Task: estimate the GFN1-xTB (tight binding) result for CSi5 in P-6m2 (+1% biaxial strain in the (0001) plane).
Answer: average DOS within approximately ±0.4 eV of the Fermi level 0.128 states/eV per atom, strain energy 2.131 meV per atom and mean biaxial stress (tension positive) 1.856 GPa

Q: What does HSE03 give for ordered Cd<sub>0.5</sub>Hg<sub>0.5</sub>S in P3m1, #156 (+2% strain along [11-20], no Poisson relaxation)?
A: The computed minimum direct energy gap is 0.864 eV.

Q: What does SevenNet-l3i5 (machine-learned potential) give for AlGa<sub>2</sub>P<sub>3</sub> in I-4m2, #119 (biaxially strained by +1% in the (001) plane)?
A: The volume per atom is 21 A^3/atom.

Task: estimate the PBEsol result for rock-salt LiBr in Fm-3m (at 0.5 GPa).
Answer: computed minimum direct energy gap 4.950 eV
As measured, LiBr (NaCl structure, Fm-3m) at ambient pressure has a band gap of 7.95 eV.

Q: What does MACE-MPA-0 (machine-learned potential) give for epsilon-FeSi?
A: The volume per atom is 11 A^3/atom.

Q: What does PET-MAD-S 1.6 (machine-learned potential) give for MgGa<sub>2</sub>GeN<sub>4</sub> in Pmm2, #25 (biaxially strained by +2% in the (001) plane)?
A: The volume per atom is 12 A^3/atom.

Task: estimate the HSE06@PBE result for ordered Cd<sub>0.25</sub>Zn<sub>0.75</sub>Se in Pm, #6.
Answer: computed band-gap energy 2.0 eV
As measured, Cd0.25Zn0.75Se (alloy, F-43m) has a band gap of 2.46 eV (film, 15 K, photoluminescence).

Task: estimate the rigid-ion Morse (force field) result for BaSr2Ti3O9 in Cmmm.
Answer: volume per atom 12 A^3/atom